K2LiAlF6 in P63mc, No. 186 was studied in the Bethe-Salpeter equation (on r²SCAN's bands), where its binding energy of the lowest singlet exciton by the Bethe-Salpeter equation equals 1.454 eV, its height of the first bright exciton above the lowest singlet equals 192 meV, its separation of the lowest singlet from the first that isn't dark equals 16 meV, its total oscillator strength of the first bright exciton equals 0.18 per nm³, its best-polarised oscillator strength of the first bright exciton equals 0.3 per nm³ and its height of the lowest singlet exciton above the lowest triplet equals 111.5 meV.
Within PBE, TmNiAl2 in Cmcm is found to have a shear modulus of 59.2 GPa and a Young's modulus of 147 GPa.
CaMgNi4 in F-43m was studied in r²SCAN, where its net magnetic moment equals 0.2 μB/atom.
Within an optimally tuned hybrid with spin-orbit coupling, thallium hexafluoroarsenate (TlAsF6) in R-3, No. 148 is found to have a calculated band gap of 9.0 eV.
Within r²SCAN, LiCuPt6O8 in Pm-3, No. 200 (remark: the magnetic order is undecided) is found to have a net magnetic moment of 0.0 μB/atom.
RbInSn2Te6 in P1 was studied in r²SCAN, where its density equals 4.90 g/cm³, its energy above competing phases equals -1 meV/atom and its cohesive energy equals 2.80 eV/atom.
K7Si3C32F21 in P1 was studied in r²SCAN+rVV10, where its formation energy equals -1.6 eV/atom.
Within r²SCAN, Th3NpO8 in R-3m, No. 166 (remark: the magnetic order is undecided) is found to have a largest atomic moment of 2.67 μB, a magnetisation of 0.20 T and a lead of parallel spins over the best other order of 0.0 meV per magnetic atom.
MgMn2P2 in I4/mmm, No. 139 was studied in r²SCAN, where its density equals 4.82 g/cm³, its energy above competing phases equals 126 meV/atom, its cohesive energy equals 3.51 eV/atom and its states at Fermi level equals 0.30 per eV per atom.
Within HSE06, BaNd2PtO5 in P4/mbm, No. 127 (remark: 4f levels left out) is found to have a calculated least direct gap of 3.93 eV.
silicon diarsenide (SiAs2) in P3m1, No. 156 was studied in r²SCAN+rVV10, where its formation energy equals 0.0 eV/atom. In experiments on SiAs2 (Pbam), the formation enthalpy is -11.1 kJ/mol (298 K, direct synthesis drop calorimetry).
Within PBE, sodium iron phosphate (NaFePO4) in Cmcm, No. 63 is found to have a formation energy of -1.9 eV/atom.
Within PBE, Cs2NaVS4 in Fddd, No. 70 is found to have a volume of 36 Å³/atom.
B8 magnesia was studied in r²SCAN+U, where its volume equals 9 Å³/atom. Experiment gives MgO (Fm-3m) a volume of 9.34 Å³/atom (diffraction).
RuBe in P63/mmc, No. 194 was studied in r²SCAN, where its net magnetic moment equals 0.0 μB/atom.
Mn3Ni4Al in Im-3m was studied in r²SCAN, where its formation energy equals -0.4 eV/atom.
Within r²SCAN, Sr2VSiO6 in Fm-3m, No. 225 (spin polarization neglected) is found to have a bulk modulus of 213 GPa.
BaGe2S5 in Fd-3m, No. 227 was studied in r²SCAN, where its volume equals 27 Å³/atom. Measurements on it find a volume of 25.84 Å³/atom (diffraction).
Na5OsO6 in C2/m, No. 12 was studied in r²SCAN, where its density equals 4.70 g/cm³, its energy above competing phases equals -115 meV/atom, its cohesive energy equals 4.16 eV/atom and its states at Fermi level equals 0.14 per eV per atom.
Li5ZnSnSb in R3m, No. 160 was studied in HSE06 with spin-orbit coupling, where its calculated band gap equals 0.1 eV.
Within r²SCAN+rVV10, Bi6Cd3Te2Cl8 in P-1, No. 2 (spin polarization neglected) is found to have a formation energy of -0.9 eV/atom.
FeOCl in Pmmn (double counting: following, kelvin: 600) was studied in PBEsol+DMFT at 600 K, where its magnetic ions' share of the states at the poorer edge of that gap equals 33 %.
Within r²SCAN+rVV10, K3SiCl6 in P-1, No. 2 is found to have a density of 1.89 g/cm³, an energy above competing phases of 52 meV/atom and a cohesive energy of 3.43 eV/atom.
Within r²SCAN, Re9Cu3Al8 in I4/mmm is found to have a density of 12.45 g/cm³, an energy above competing phases of 67 meV/atom, a cohesive energy of 5.66 eV/atom and a states at Fermi level of 0.40 per eV per atom.
Within DD-r²SCANH with spin-orbit coupling, TlCaI3 in R3c, No. 161 is found to have an excess of the least direct gap over the band gap by DD-r2SCANH of 0.08 eV.
Within r²SCAN, NiTiN in P4/nmm, No. 129 is found to have a bulk modulus of 240 GPa.
Sr2FeInO5 in Ima2, No. 46 was studied in BEEF-vdW, where its net magnetic moment equals 0.0 μB/atom.
Within r²SCAN+U, CuMn2O4 in I41/amd is found to have a net magnetic moment of 1.0 μB/atom.
Ti3Tl in Pm-3m (no spin) was studied in r²SCAN, where its density equals 8.00 g/cm³, its cohesive energy equals 4.05 eV/atom and its states at Fermi level equals 0.97 per eV per atom.
CsBiW2O8 in P-3 was studied in r²SCAN, where its net magnetic moment equals 0.0 μB/atom.
CrVO(PO4) in C2/c was studied in PBE, where its net magnetic moment equals 0.0 μB/atom.
Lu3BiPd2N3 in P4/mmm, No. 123 was studied in PBE, where its net magnetic moment equals 0.0 μB/atom.